## Au2BaO4 [I4_1/a]
GW (G0W0 from r²SCAN) results
theoretical least direct gap: 3.19 eV
quasiparticle weight at valence top: 0.74
quasiparticle weight at conduction bottom: 0.76
theoretical band gap with spin-orbit coupling: 3.08 eV
theoretical least direct gap with spin-orbit coupling: 3.08 eV

## wurtzite-derived CdGeN2
GW (G0W0 from r²SCAN) results
theoretical least direct gap: 2.32 eV
quasiparticle weight at valence top: 0.76
quasiparticle weight at conduction bottom: 0.81
theoretical least direct gap with spin-orbit coupling: 2.32 eV

## AgSbAsO6 [C2/c]
hybrid DFT (HSE06) results
theoretical least direct gap: 2.05 eV
theoretical band gap with spin-orbit coupling: 1.94 eV

## IrK2O4 [C2/m]
hybrid DFT (HSE06) results
theoretical least direct gap: 1.61 eV

## rocksalt SYb [Fm-3m]
hybrid DFT (HSE06) results
theoretical least direct gap: 0.88 eV
theoretical band gap with spin-orbit coupling: 0.09 eV
theoretical least direct gap with spin-orbit coupling: 0.28 eV
lab value: band gap = 1.1 eV

## C28H34N4O2 [P-1]
hybrid DFT (HSE06) results
theoretical least direct gap: 2.67 eV
theoretical band gap with spin-orbit coupling: 2.56 eV

## As2In2O7Sr [R32]
hybrid DFT (HSE06) results
theoretical least direct gap: 4.29 eV
theoretical band gap with spin-orbit coupling: 4.29 eV

## AlSe6Sn4 [P1]
hybrid DFT (HSE06) results
theoretical least direct gap: 0.97 eV
theoretical band gap with spin-orbit coupling: 0.74 eV
theoretical least direct gap with spin-orbit coupling: 0.89 eV

## N7Ru2Sr5 [P-1]
hybrid DFT (HSE06) results
theoretical least direct gap: 1.43 eV

## alphaII-O5PV
GW (G0W0 from r²SCAN) results
theoretical least direct gap: 3.80 eV
quasiparticle weight at valence top: 0.73
quasiparticle weight at conduction bottom: 0.71

## C17H15NO2S [P-1]
hybrid DFT (HSE06) results
theoretical least direct gap: 3.76 eV
theoretical band gap with spin-orbit coupling: 3.70 eV

## AmBa2Cu3O6 [P4/mmm]
r²SCAN+U results
theoretical least direct gap: 0.24 eV
theoretical band gap with spin-orbit coupling: 0.00 eV